Computed values

delafossite CuGaO2 in R-3m; vdW-DF-cx (remark: without LO-TO splitting); highest-frequency Γ mode without LO–TO splitting: 701 cm⁻¹; vs lab value: highest zone-centre phonon = 729 cm⁻¹ (rhombohedral delafossite, Raman spectroscopy)
stibnite Sb2S3 in Pnma; HSE06+D3 (remark: without LO-TO splitting); highest-frequency Γ mode without LO–TO splitting: 357 cm⁻¹
monoclinic KLuW2O8; revPBE+D3 (remark: without LO-TO splitting); highest-frequency Γ mode without LO–TO splitting: 913 cm⁻¹
honeycomb Na2IrO3; DFT-LDA (remark: without LO-TO splitting); highest-frequency Γ mode without LO–TO splitting: 544 cm⁻¹
spinel ZnCr2S4; PBEsol, harmonic, on the crystal relaxed again in that (remark: without LO-TO splitting); highest-frequency Γ mode without LO–TO splitting: 381 cm⁻¹
alpha-Na3SbS4; r2SCAN, harmonic (remark: without LO-TO splitting); highest-frequency Γ mode without LO–TO splitting: 392 cm⁻¹
tellurantimony (Sb2Te3); MS2 (remark: without LO-TO splitting); highest-frequency Γ mode without LO–TO splitting: 172 cm⁻¹; vs lab value: highest zone-centre phonon = 165 cm⁻¹ (rhombohedral, Raman spectroscopy)
Sc3CrO6 in R-3; r2SCAN0 (remark: without LO-TO splitting); highest-frequency Γ mode without LO–TO splitting: 729 cm⁻¹
Mg2Si in Fm-3m; optB86b-vdW (remark: without LO-TO splitting); highest-frequency Γ mode without LO–TO splitting: 277 cm⁻¹; vs lab value: highest zone-centre phonon = 266.9 cm⁻¹ (300 K, infrared-active TO mode)
WTe2 in Pmn21; PET-OMAD, harmonic, on a structure that the potential relaxed and DFT didn't (remark: without LO-TO splitting); highest-frequency Γ mode without LO–TO splitting: 231 cm⁻¹
HgCl in I4/mmm; r2SCAN+D3 (remark: without LO-TO splitting); highest-frequency Γ mode without LO–TO splitting: 268 cm⁻¹; vs lab value: highest zone-centre phonon = 270 cm⁻¹ (A1g symmetric Hg-Cl stretch, Raman)
LiTi2O4 spinel; revPBE (remark: without LO-TO splitting); highest-frequency Γ mode without LO–TO splitting: 608 cm⁻¹; vs lab value: LiTi2O4 (Fd-3m): highest zone-centre phonon = 625 cm⁻¹ (at 294 K, by Raman scattering, on a single-crystalline film)